Simulation summary

formula, symmetry, expt., theory, result
dicalcium cuprate, "Immm, #71", "Debye temperature = 521 K (single crystal, calorimetric, heat capacity)", DFT (PBEsol), "sound velocity, longitudinal 7.01 km/s; transverse elastic wave velocity 3.96 km/s; Debye temperature TD 559 K"
GaNb4S8, F-43m, -, r2SCAN+D3, formation enthalpy -1.21 eV atom⁻¹
C15 Co2Sc, -, "formation enthalpy = -97.49 kJ/mol, or -0.3368 eV/atom (powder, direct synthesis calorimetry)", MS2, formation enthalpy -0.30 eV atom⁻¹
CeRu4Sb12, Im-3, -, PBE0, local spin moment on Ce 1.03 μB